| Compound | Space group | Theory | Remark | Result | expt. |
|---|---|---|---|---|---|
| Al₂CuFe₈Dy | I4₁/amd, tetragonal | PBE | - | formation energy per atom -0.09 eV per atom | - |
| β-cobalt metal | - | rSCAN | - | average volume per atom 10.9 Å3/atom | volume = 11.13 Å³/atom (diffraction) |
| demicheleite-(I) (bismuth thioiodide) | Pnma, orthorhombic | HSE06 | - | calculated band gap 2.42 eV | band gap = 1.63 eV (band-edge photoluminescence peak at room temperature) |
| niobium-three-tin | Pm-3m, cubic | PW91 | doubtful | average band velocity magnitude at E_F 2.940 10⁵ m/s | - |